Crystal, Space group, Method, Volume [Å³ per atom], experiment
InNaTe2, "I4/mcm, No. 140", PET-MAD-S 1.6 (machine-learned potential), 31.4, volume 31.53 Å³/atom (diffraction)